DFT results

## magnesium lanthanum scandium oxide (MgLaScO₄) in P4/nmm, 2 + 2 superlattice
r2SCAN results
calculated density: 5.291 g/cc
average nearest-neighbor distance ⟨dNN⟩: 2.026 angstrom
cell parameter a: 3.813 angstrom
unit-cell parameter c: 11.75 angstrom
La–neighbour distance averaged over the 9 closest atoms: 2.638 angstrom
Sc–neighbour distance averaged over the 9 closest atoms: 2.495 angstrom

## Cs2V2I3Br3 in P-6m2, 1 + 1 superlattice
PET-OMat-S+D3(BJ) (machine-learned potential) results
formation enthalpy: -1.31 eV atom⁻¹

## ideal beta-cristobalite GeO₂
r2SCAN results
remark: doubtful
mh* (harmonic average over directions): 1.953 m₀

## α-Ti in P6₃/mmc
PBE results
calculated density: 4.570 g/cc
average nearest-neighbor distance ⟨dNN⟩: 2.878 angstrom
cell parameter a: 2.939 angstrom
unit-cell parameter c: 4.650 angstrom
Ti–neighbour distance averaged over the 12 closest atoms: 2.909 angstrom
experiment: density 4508 kg/m³ (hexagonal), a = 2.951, c = 4.683 Å (polycrystal, X-ray diffraction)

## Co-Pd-Pt-Ni compound Co₂PdPtNi₂ in P3m1, 1 + 1 superlattice
SCAN results
electronic density of states near the Fermi level (within about 0.4 eV): 0.938 states/eV per atom
spin polarization near the Fermi level: -68.57 %
maximum local spin moment: 2.033 μB

## ScSbTe₃, sheet, two layers, turned 180°, Te over Te
r²SCAN+D3(BJ) results
remark: doubtful
EA: 3.45 eV

## BaLaAl2Si2 in P6mm, 1 + 1 superlattice
AM05 results
electronic density of states near the Fermi level (within about 0.4 eV): 0.550 states/eV per atom

## HfZrNbNiSi4 in P1, 2 + 2 superlattice
PBE results
electronic density of states near the Fermi level (within about 0.4 eV): 0.454 states/eV per atom

## ordered In₀.₅Al₀.₂₅Ga₀.₂₅P₀.₅As₀.₅ in P1, 2 + 2 superlattice
PBE results
cell volume per atom: 25.0 Å³/atom

## ordered W₀.₅Mo₀.₅SeS in P6̄m2, 2 + 2 superlattice
r²SCAN+rVV10 results
CBM effective mass: 0.58 m₀

## Ni2AgSn in Fm-3m
PBEsol results
electronic density of states near the Fermi level (within about 0.4 eV): 0.559 states/eV per atom

## Al3Ga3P2As4 in P-4m2, 1 + 1 superlattice
PBE results
mh* (harmonic average over directions): 0.182 m₀

## Y4SbBi3 in Pm-3m
PBE results
calculated density: 7.354 g/cc
average nearest-neighbor distance ⟨dNN⟩: 3.147 angstrom
cell parameter a: 6.294 angstrom
Y–neighbour distance averaged over the 6 closest atoms: 3.147 angstrom

## niobium sulfide (NbS₂), sheet, two layers, parallel, S over a deeper S
PBE results
work function: 5.49 eV

## VPO₃, sheet
PBE results
remark: doubtful: a missing or small moment may come from starting with too little spin, or none
EA: 4.85 eV

## copper gallium oxide (CuGaO₂) in P3m1
MACE-MPA-0 (machine-learned potential) results
incompressibility: 39 GPa
experiment: CuGaO2 (delafossite, R-3m): bulk modulus 202 GPa (powder)